Simulation summary

| compound | space group | method | remark | theoretical energy band gap [eV] | observed |
|---|---|---|---|---|---|
| SnSr$_{3}$SeS$_{3}$ | #8 | HSE06 | - | 1.77 | - |
| WLaN$_{3}$ | #161 | HSE06 | - | 2.02 | band gap = 1.2 eV (powder) |
| Ag$_{2}$SeI$_{6}$ | #12 | r²SCAN+rVV10 | - | 0.50 | - |
| Ga$_{2}$ZnSe$_{4}$ | #11 | r²SCAN+rVV10 | - | 1.28 | Ga2ZnSe4 (phase not stated): band gap = 2.2 eV (298 K, approximate) |
| RbInP2S6 | P312 | HSE06 | - | 2.89 | - |
| ScKP$_{2}$O$_{7}$ | #160 | r2SCAN | - | 5.07 | - |
| Si$_{2}$ON$_{2}$ | #60 | HSE06 | - | 6.70 | - |
| TeCl3F3 | R3 | r²SCAN+D4 | - | 2.74 | - |
| AgK$_{3}$Cl$_{4}$ | #160 | DD-RSH-CAM with spin-orbit coupling | - | 6.87 | - |
| LiMnP | P4/nmm | r2SCAN | - | 0.68 | - |
| ThTe | #221 | r²SCAN+rVV10 | - | 0.00 | - |
| SrB2Se2S2 | Cc | HSE06 | - | 2.90 | - |
| Li2HfWO6 | R3 | DD-r²SCANH with spin-orbit coupling | - | 5.23 | - |
| CuAcSb$_{2}$ | #139 | r²SCAN+rVV10 | - | 0.00 | - |
| Na3Hg6Sn4F23 | Cm | r2SCAN | - | 2.88 | - |
| AuAgSe | #67 | HSE06 | - | 1.40 | - |
| Au$_{5}$Ca$_{3}$ | #189 | PBE | - | 0.00 | - |
| Pb$_{2}$TlPdI | #123 | r²SCAN+rVV10 | - | 0.00 | - |
| Bi$_{2}$Po$_{2}$S | #166 | HSE06 | - | 0.32 | - |
| BaPb2As2 | R-3m | r²SCAN+rVV10 | - | 0.00 | - |
| SbCl$_{4}$F | #82 | HSE06 | - | 2.80 | - |
| AlNa$_{3}$Sb$_{2}$ | #72 | DD-r²SCANH with spin-orbit coupling | - | 1.32 | - |
| KNbWO6 | R3m | HSE06 | - | 3.40 | - |
| TbK$_{3}$F$_{6}$ | #146 | HSE06 | 4f levels left out | 8.49 | - |
| Pd$_{3}$CaH$_{2}$ | #123 | r2SCAN | - | 0.00 | - |
| RbAgCdAs4 | I-4m2 | HSE06 | - | 0.00 | - |
| K2TeO3 | P-3 | HSE06 | - | 4.76 | - |
| MgSb$_{2}$Po$_{2}$I$_{4}$ | #156 | HSE06+D3 | - | 0.93 | - |
| CdAgTlSe$_{2}$ | #156 | an optimally tuned hybrid with spin-orbit coupling | - | 0.94 | - |
| Pd$_{2}$YB$_{2}$C | #139 | PBE | - | 0.00 | band gap = 0 eV (a metal, no gap) |
| Sn$_{2}$LuLiSe$_{4}$ | #65 | r²SCAN+rVV10 | - | 0.00 | - |
| GaCsO$_{2}$ | #122 | r²SCAN+rVV10 | - | 3.99 | - |